First-principles data

HSE06 predicts that trigonal ZrNiCuAl (space group P-3m1, #164) has an elastic constant C33 of 236.9 GPa, an elastic constant C44 of 62.44 GPa, a Poisson's ratio (Voigt–Reuss–Hill average) of 0.287, a polycrystalline longitudinal sound velocity of 5.946 km s⁻¹, a transverse elastic wave velocity in the polycrystal of 3.248 km s⁻¹ and a Debye temperature derived from elastic moduli of 437.8 K.

PBEsol gives Cs2MgPbS4 (space group I-42m) a Debye temperature derived from elastic moduli of 176.7 K.

GLLB-SC predicts that hexagonal YTlSe₂ (space group P6₃/mmc, #194) has a computed Eg^dir of 3.352 eV.

rVV10 gives cinnabar (mercury sulfide) (space group P3₂21, #154) (+0.75% [0001]/[1-100] shear strain) a computed Eg^dir of 1.168 eV. Measurements on unstrained HgS (P3221) find a band gap of 2.0 eV.

HSE06 predicts that tetragonal BeCN₂ (space group I-4m2, #119) (under 5 GPa) has a computed Eg^dir of 5.432 eV.

TPSSh predicts that monoclinic AlGa₂P₂Sb (space group Cm, #8) ((100)-plane biaxial strain: +2%) has a computed Eg^dir of 1.514 eV.

r²SCAN+D3(BJ)-ATM predicts that tetragonal Y₂HfNbSi₂ (space group P-4m2, #115) (at the lattice parameters of Y₂TaNbSi₂) has a D(E) averaged from about 0.2 eV below to about 0.2 eV above EF of 0.846 states/eV per atom.

r2SCAN predicts that monoclinic Ba₂HgO₂Cl₂ (space group C2/m, #12) (at the lattice parameters of Sr₂HgO₂Cl₂) has a ⟨dNN⟩ of 2.449 Å and an average nearest-neighbor distance at the 3-coordinate Ba site of 2.516 Å.

r²SCAN-L gives SnY3C (space group Pm-3m) a D(E) averaged from about 0.2 eV below to about 0.2 eV above EF of 0.456 states/eV per atom.

LDA gives tetragonal LaYO₂H₂ (space group P-4m2, #115) (m/n superlattice, m = 1, n = 1) a Debye temperature derived from elastic moduli of 494.8 K.

PBEsol+SOC gives tetragonal MnCu (space group P4/mmm, #123) (at the lattice parameters of MnPd) a total magnetic moment per atom of 0.0 μB/atom.

MS0 predicts that tetragonal YTiGe (space group P4/nmm, #129) has an enthalpy of formation of -0.7 eV atom⁻¹.

HSE06 gives trigonal Co₂AlGe₂ (space group P-3m1, #164) a min. optical phonon freq. at Γ (imag. as negative) of 160.1 cm-1.

SevenNet-l3i5+D3(BJ) (machine-learned potential) predicts that Xe (space group P63/mmc) (at 4.5 GPa) has a cell volume per atom of 47 A^3/atom.

HSE06 gives W4Rh (space group I4/m) a D(E) averaged from about 0.2 eV below to about 0.2 eV above EF of 0.824 states/eV per atom.

PET-OMat-S (machine-learned potential) predicts that tetragonal HgSnAs₂ (space group I-42d, #122) has a cell volume per atom of 30 A^3/atom.